Calculated properties

strained cells' levels (r²SCAN, without spin-orbit coupling) gives Cu₂InAlSe₂S₂ (C2, #5) an electrons' deformation potential of 5.3 eV.

r²SCAN+rVV10 predicts that the (0001) surface of Pb4As3 (R-3m) has a surface energy of 0.33 J/m2.

r2SCAN predicts that GeVO₄ (I4₁md, #109) has a density of 5.44 g/cm³, an energy above competing phases of 10 meV/atom and a cohesive energy of 5.54 eV/atom.

r²SCAN+rVV10 predicts that Y₂HfS₅ (Pnma, #62) has a density of 5.36 g/cm³, an energy above competing phases of -13 meV/atom and a cohesive energy of 6.05 eV/atom.

r2SCAN predicts that CaFe2O4-type NaTi₂O₄ (remark: the magnetic order is undecided) has a largest atomic moment of 0.36 μB, a magnetisation of 0.16 T, a size of the spin polarisation at Fermi level of 100 % and a lead of parallel spins over the best other order of 3 meV per magnetic atom.

Boltzmann equation in r²SCAN+U gives AgCoF₆ (P1̄, #2) a share of the lattice thermal conductivity that is tunnelling between modes at 300 K by the Boltzmann equation in r2SCAN+U of 7.76 % and a mean width of the phonons, as a share of their frequency, in r2SCAN+U at 300 K of 3.6 %.

In the lab, Cs2AgNbSe4 (Fddd) shows a volume of 34.89 Å³/atom (diffraction). r2SCAN gives Cs₂AgNbSe₄ (Fddd, #70) a volume of 36.2 Å³/atom.

r2SCAN gives Ti₃AuN (Pm3̄m, #221) a density of 8.44 g/cm³, an energy above competing phases of -71 meV/atom, a cohesive energy of 5.59 eV/atom and a states at Fermi level of 0.84 per eV per atom.

r2SCAN predicts that NiIr₂ (Immm, #71) has a density of 18.81 g/cm³, an energy above competing phases of 7 meV/atom, a cohesive energy of 6.31 eV/atom and a states at Fermi level of 1.02 per eV per atom.

an optimally tuned hybrid (PBE-based, with a spin-orbit correction) gives Ca(SH)I (P6₃mc, #186) a calculated excess of the least direct gap over the band gap, by the optimally tuned hybrid of 0.42 eV.

Boltzmann equation in r²SCAN+U gives AlMoO₄ (Cmmm, #65) a share of the lattice thermal conductivity that is tunnelling between modes at 300 K by the Boltzmann equation in r2SCAN+U of 1.93 % and a mean width of the phonons, as a share of their frequency, at 300 K by the Boltzmann equation in r2SCAN+U of 1.57 %.

r2SCAN predicts that W₆Ni₇ (R3̄m, #166) has a formation energy of 0.01 eV/atom.

r2SCAN gives Cu₃PSe₃S(100) surface (Cm, #8) (remark: may be polar) a surface energy of 0.38 J/m2.

r2SCAN predicts that the (100) surface of Zr2NbSi2 (P4/mbm) has a work function of 3.90 eV.

r²SCAN+rVV10 predicts that MgCd2ZnSe4 (I-4) has a density of 5.00 g/cm³, an energy above competing phases of 11 meV/atom and a cohesive energy of 3.04 eV/atom.

r²SCAN+rVV10 predicts that Y₂Se₃ (Fddd, #70) has a lattice thermal conductivity in its best direction at 300 K by the Boltzmann equation in r2SCAN of 3.72 W/(m K).

r2SCAN predicts that FeZn₇(211) surface (Fm3̄m, #225) has a surface energy of 1.09 J/m2.

HSE06 gives KLaTe₂ (R3̄m, #166) a lattice thermal conductivity along a at 300 K by the Boltzmann equation in HSE06 of 2.85 W/(m K), a lattice thermal conductivity along b at 300 K by the Boltzmann equation in HSE06 of 2.85 W/(m K), a lattice thermal conductivity along c at 300 K by the Boltzmann equation in HSE06 of 1.21 W/(m K), a free path beyond which half of the heat is carried at 300 K by the Boltzmann equation in HSE06 of 18.3 nm, a mean lattice thermal conductivity with one isotope of each element at 300 K by the Boltzmann equation in HSE06 of 2.33 W/(m K) and a share of the heat-carrying phonons' scattering that is by four-phonon collisions at 300 K by the Boltzmann equation in HSE06 of 15.4 %.

r2SCAN gives Li₇W₅O₁₆ (Cm, #8) a bulk modulus of 118 GPa.

r²SCAN+U with independent particles and r²SCAN+U's gap, where absorption reaches 1 per μm gives wolframite-type NiMoO4 (P2/c) (remark: by direct transitions alone, 0.11 eV above the indirect gap) a photon energy at which absorption reaches 1 per μm of 2.56 eV.

r²SCAN+rVV10 gives Tc₂N (P6₃/mmc, #194) a ratio of the second-greatest to the greatest of the three principal plasma energies of 1, a share of sunlight that a flat surface absorbs of 41 %, a transmittance of daylight through a film 10 nm thick of 14 %, a plasmonic quality −ε1/ε2 at 633 nm of 0.00, a reflectance at 633 nm of 55 % and a contrast of the reflectance between polarisations at 633 nm of 6 points.

r2SCAN gives HfMoSb₄(201̄) surface (Cm, #8) a surface energy of 0.65 J/m2.

r2SCAN gives Rb₂DyP₅O₁₅ (Cc, #9) a density of 3.77 g/cm³ and an energy above competing phases of 3 meV/atom.

r²SCAN+rVV10 predicts that CaFe2O4-type BaDy₂O₄ has a volume of 15.4 Å³/atom.